Simulation summary

compound  symmetry  functional  E_f [eV atom⁻¹]  experiment
TaNbRu4Rh2  P4/mmm  PET-OMat-S (machine-learned potential)  -0.28  -
NiIn2  No. 225  TM  -0.14  -
CaBi2S4  No. 166  rVV10  -1.02  -
SrLaNi2Sb2  No. 164  HSE06  -0.90  -
gamma-Si3N4  -  r2SCAN  -1.12  formation enthalpy = -776 kJ/mol (powder, oxide melt drop solution calorimetry)
Ga2SeI4  No. 139  optB88-vdW  -0.50  -
HfPdCuIn  No. 216  WC  -0.48  -
FeCoB  Ima2  r2SCAN  -0.25  -
BaSrSn  No. 216  RPA@r²SCAN  -0.68  -
LaNi2Mg  No. 166  SevenNet-l3i5 (machine-learned potential)  -0.28  -
SrAcGaO4  No. 107  r2SCAN  -2.98  -
Rb2TeO2F4  No. 12  r2SCAN  -2.24  -